A nanosheet of ordered W<sub>0.75</sub>Mo<sub>0.25</sub>Se<sub>2</sub> was studied in HSE06@PBE, where its theoretical E<sub>g</sub>^dir equals 2.067 eV.
Within HSE06@PBE, SnCl<sub>4</sub> (stannic chloride) [P2/c] (+2.4% biaxial strain in the (001) plane, other dimensions held) is found to have a theoretical E<sub>g</sub>^dir of 3.791 eV.
Within hybrid DFT (HSE06), GaScN2 [P-4m2] is found to have a theoretical E<sub>g</sub>^dir of 4.081 eV.
epsilon-iron monosilicide [P2<sub>1</sub>3] was studied in vdW-DF, where its theoretical E<sub>g</sub>^dir equals 0.193 eV. When FeSi (P213) is measured, the smallest direct gap is 0.07 eV (cubic FeSi (B20), single crystal, 7 K, spectroscopic ellipsometry).